Simulation summary

Formula	Space group	observed	Method	Remark	Result
corundum-type titanium sesquioxide	R-3c	volume = 10.53 Å³/atom (diffraction)	PBE	-	V/N 11 Å3/atom
rutile chromium dioxide	-	a = 4.41, c = 2.91 Å (tetragonal)	revPBE+D3	-	lattice parameter a 4.424 Å; lattice parameter c 2.919 Å
chalcopyrite copper indium diselenide	-	formation enthalpy = -200 kJ/mol	HSE06	-	enthalpy of formation -0.6 eV/atom
rock-salt sodium bromide	-	NaBr (Fm-3m): highest zone-centre phonon = 135 cm⁻¹ (film, far-infrared transmission)	B3LYP	without LO-TO splitting	maximum zone-center phonon frequency (no LO-TO splitting) 115 1/cm
rock-salt lanthanum monoselenide	-	formation enthalpy = -398.5 kJ/mol (298 K)	PBEsol	-	enthalpy of formation -2.0 eV/atom
C15 Cr<sub>2</sub>Nb	-	-	r²SCAN+D4	-	elastic modulus C<sub>33</sub> 314 GPa; elastic modulus C<sub>44</sub> 74.4 GPa; elastic modulus C<sub>66</sub> 74.4 GPa
spinel CdCr2Se4	Fd-3m	static permittivity = 14.2 (spinel, 295 K)	B3LYP	-	static ε<sub>r</sub> 12
otavite (cadmium carbonate)	R-3c	-	revPBE	-	elastic modulus C<sub>33</sub> 86.9 GPa; elastic modulus C<sub>44</sub> 24.8 GPa; elastic modulus C<sub>66</sub> 35.7 GPa